NdAlGe (I41md): calculated and measured properties

Lattice constant a
- calculated, LDA: 4.164 Å
- calculated, LAK: 4.313 Å
- calculated, AM05: 4.206 Å
- calculated, RPBE: 4.313 Å
- calculated, revPBE: 4.301 Å
- calculated, PBE: 4.272 Å
- calculated, HSE06: 4.259 Å
- calculated, rev-vdW-DF2: 4.245 Å
- calculated, HSEsol: 4.22 Å
- calculated, r²SCAN: 4.267 Å
- calculated, optB88-vdW: 4.27 Å
- calculated, PBEsol: 4.211 Å
- calculated, PBE+D3: 4.214 Å
- calculated, PBE0: 4.253 Å
- expt.: 4.231 Å (tetragonal LaPtSi type, 173 K, single crystal x-ray diffraction)
- expt.: 4.226 Å (tetragonal LaPtSi type, 20 K, neutron powder diffraction)

Lattice constant c
- calculated, BEEF-vdW: 14.79 Å
- calculated, AM05: 14.66 Å
- calculated, PBE0: 14.64 Å
- calculated, optB88-vdW: 14.71 Å
- calculated, LDA: 14.62 Å
- calculated, r²SCAN: 14.66 Å
- calculated, HSEsol: 14.56 Å
- calculated, r²SCAN+D4: 14.63 Å
- calculated, rev-vdW-DF2: 14.7 Å
- calculated, PBEsol: 14.65 Å
- calculated, r²SCAN0: 14.6 Å
- calculated, r²SCAN+D3: 14.61 Å
- calculated, PBE: 14.76 Å
- calculated, HSE06: 14.65 Å
- expt.: 14.636 Å (tetragonal LaPtSi type, 173 K, single crystal x-ray diffraction)

Net moment
- calculated, WC: 1.168 μB/atom
- calculated, PBE: 1.157 μB/atom
- calculated, MS2: 1.097 μB/atom
- calculated, LAK: 1.125 μB/atom
- calculated, LDA: 1.165 μB/atom
- expt.: 0.9367 μB (saturation moment per atom, tetragonal LaPtSi type, 1.8 K, high-field magnetisation)
- expt.: 0.9333 μB (saturation moment per atom, noncentrosymmetric tetragonal I4_1md, single crystal, in a saturating field, 2 K, magnetometry)